Computed values

* NaLuRhSb in P4222: DFT-PBEsol V/N 20.4 Å³ per atom
* Hf3Ge2 in P4/mbm, P = 10 GPa: PET-OMAD-S (machine-learned potential) V/N 17.1 Å³ per atom
* KO3I in P2_1/m: DFT-r2SCAN V/N 19.3 Å³ per atom; vs expt.: KO3I (P1): volume 17.76 Å³/atom (diffraction)
* PbSnTe2 in P4/mmm: DFT (LDA) V/N 31.2 Å³ per atom